DFT results

We ran r²SCAN on AgPdSn₂ (P3̄m1) (remark: without LO-TO splitting) and found that its highest zone-center phonon is 186 cm⁻¹.
When hcp Zr (at 2 GPa) is calculated with GGA-PBEsol (remark: without LO-TO splitting), the highest zone-center phonon is 171 cm⁻¹.
As measured, BP (zinc blende, F-43m) has a highest zone-centre phonon of 794 cm⁻¹ (300 K, Raman scattering). We ran PET-OMat-S+D3(BJ) (machine-learned potential) on wurtzite BP (P63mc) (remark: without LO-TO splitting) and found that its highest zone-center phonon is 820 cm⁻¹.
When CsBr (Pm-3m) at ambient pressure is measured, the highest zone-centre phonon is 76.39 cm⁻¹ (measured phonon dispersion). When B2 CsBr (at 2 GPa) is calculated with PET-OMAD-S (machine-learned potential) (remark: without LO-TO splitting), the highest zone-center phonon is 89 cm⁻¹.
When AgCuSn (F4̄3m) is calculated with r²SCAN (remark: without LO-TO splitting), the highest zone-center phonon is 182 cm⁻¹.
When ScInAlN₃ (P3m1) is calculated with PET-OMAD-S (machine-learned potential) (remark: without LO-TO splitting), the highest zone-center phonon is 665 cm⁻¹.
We ran EAM (force field) on Au₃Pb (Pm3̄m) (remark: without LO-TO splitting) and found that its highest zone-center phonon is 115 cm⁻¹.
We ran GGA-PBEsol on AgAl (P3̄m1) (remark: without LO-TO splitting) and found that its highest zone-center phonon is 332 cm⁻¹.
We ran LDA on PbZnSe₂ (P4̄m2) (on the lattice of CdZnSe2) (remark: without LO-TO splitting) and found that its highest zone-center phonon is 274 cm⁻¹.
Measurements on CdS (F-43m) find a highest zone-centre phonon of 246 cm⁻¹ (film, 4.1 nm, 100 K, in situ resonant Raman). We ran GGA-PBEsol on zinc-blende CdS (+4.5% biaxial strain in the (001) plane, other dimensions held) (remark: without LO-TO splitting) and found that its highest zone-center phonon is 198 cm⁻¹.
When AuCu3-type ScIn₃ (Pm3̄m) (on the lattice of YIn3) is calculated with GGA-PBE (remark: without LO-TO splitting), the highest zone-center phonon is 153 cm⁻¹.
When WVC (I4̄m2) is calculated with PET-OMAD-S (machine-learned potential) (remark: without LO-TO splitting), the highest zone-center phonon is 830 cm⁻¹.
Experiment gives MgO (rocksalt, Fm-3m) at ambient pressure a highest zone-centre phonon of 396 cm⁻¹ (single crystal, 300 K, infrared spectroscopic ellipsometry). We ran GGA-PBE on MgO (at 4.5 GPa) (remark: without LO-TO splitting) and found that its highest zone-center phonon is 400 cm⁻¹.
When TaNbC2 (P-3m1) is calculated with LDA (remark: without LO-TO splitting), the highest zone-center phonon is 634 cm⁻¹.
As measured, Cu2O (cuprite, Pn-3m) at ambient pressure has a highest zone-centre phonon of 605 cm⁻¹ (single crystal, infrared reflectance with Kramers-Kronig transformation). When cuprite Cu₂O (at 16 GPa) is calculated with GGA-PBEsol (remark: without LO-TO splitting), the highest zone-center phonon is 766 cm⁻¹.
We ran GGA-PBEsol on Cs2TeI6 (Fm-3m) (remark: without LO-TO splitting) and found that its highest zone-center phonon is 163 cm⁻¹.
We ran GGA-PBEsol on InB₃P₄ (P4̄m2) (remark: without LO-TO splitting) and found that its highest zone-center phonon is 728 cm⁻¹.
We ran GGA-PBEsol on B₂AlP₂Sb (P3m1) (remark: without LO-TO splitting) and found that its highest zone-center phonon is 707 cm⁻¹.
We ran GGA-PBEsol on RbLiO (P4/nmm) (remark: without LO-TO splitting) and found that its highest zone-center phonon is 563 cm⁻¹.
We ran GGA-PBEsol on AgCuIn (F-43m) (remark: without LO-TO splitting) and found that its highest zone-center phonon is 186 cm⁻¹.
When epsilon-TiH₂ (I4/mmm) (+1.12% shear strain between [001] and [110]) is calculated with r²SCAN (remark: without LO-TO splitting), the highest zone-center phonon is 1411 cm⁻¹.
When BV₂ (P3̄m1) is calculated with PET-OMAD-S (machine-learned potential) (remark: without LO-TO splitting), the highest zone-center phonon is 651 cm⁻¹.
When LiPt5 (P6/mmm) is calculated with GGA-PBEsol (remark: without LO-TO splitting), the highest zone-center phonon is 253 cm⁻¹.
When Pb2HgTe3 (P-3m1) is calculated with PET-OMat-S (machine-learned potential) (remark: without LO-TO splitting), the highest zone-center phonon is 105 cm⁻¹.
Experimentally, LiF (Fm-3m) at ambient pressure has a highest zone-centre phonon of 305.2 cm⁻¹. We ran GGA-PBEsol on LiF (at 1.5 GPa) (remark: without LO-TO splitting) and found that its highest zone-center phonon is 327 cm⁻¹.
Experimentally, CdF2 (Fm-3m) at ambient pressure has a highest zone-centre phonon of 315 cm⁻¹ (300 K, Raman scattering). When fluorite CdF₂ (at 10 GPa) is calculated with PET-OMAD-S (machine-learned potential) (remark: without LO-TO splitting), the highest zone-center phonon is 345 cm⁻¹.
When Ru4GeSi3 (R3) is calculated with PET-OMAD-S (machine-learned potential) (remark: without LO-TO splitting), the highest zone-center phonon is 426 cm⁻¹.
When CaGe₂ (P3̄m1) is calculated with PET-OMAD-S (machine-learned potential) (remark: without LO-TO splitting), the highest zone-center phonon is 231 cm⁻¹.
Experimentally, NaI (Fm-3m) has a highest zone-centre phonon of 115 cm⁻¹ (film, far-infrared transmission). When NaI (Fm3̄m) is calculated with GGA-PBEsol (remark: without LO-TO splitting), the highest zone-center phonon is 121 cm⁻¹.
We ran GGA-PBEsol on LuNi₂ Laves phase (remark: without LO-TO splitting) and found that its highest zone-center phonon is 294 cm⁻¹.
When WTaAl2 (P4/mmm) is calculated with GGA-PBE (remark: without LO-TO splitting), the highest zone-center phonon is 318 cm⁻¹.
When SrWO4 (I41/a) is measured, the highest zone-centre phonon is 921 cm⁻¹ (room-temperature Raman scattering). When scheelite SrWO₄ is calculated with PET-OMAD-S (machine-learned potential) (remark: without LO-TO splitting), the highest zone-center phonon is 906 cm⁻¹.